Computed values

Li2CaS2 (P-3m1) by r2SCAN+rVV10 → formation energy from the elements -1.9 eV atom⁻¹
K₃ScV₂O₈ (potassium scandium vanadium oxide) (P3̄m1, no. 164) by r2SCAN meta-GGA → ε(0) 12
As4S (Pmma) by HSE06 hybrid DFT → computed smallest valence-to-conduction band separation at the same k-point 1.38 eV
Zr₂CO (R3̄m, no. 166) by phonons alone in PBEsol, at 300 K → electron mean free path at 300 K 8.0 nm
ThBeSi (thorium beryllium silicide) (P6̄m2, no. 187) by DFT (PBEsol) → magnetization M 0.0 Bohr magnetons per atom
tin(II) monofluorophosphate (P3̄, no. 147) by r2SCAN+rVV10 → average volume per atom 17 Å3/atom; vs observed: SnPO3F (P21/c): volume = 14.88 Å³/atom (diffraction)
LiPd3H2 (Cmmm) by phonons alone in PBEsol, at 300 K → electron mean free path at 300 K 11.5 nm
YSbO₄ (P2/c, no. 13) by HSE06 hybrid DFT → formation energy from the elements -2.4 eV atom⁻¹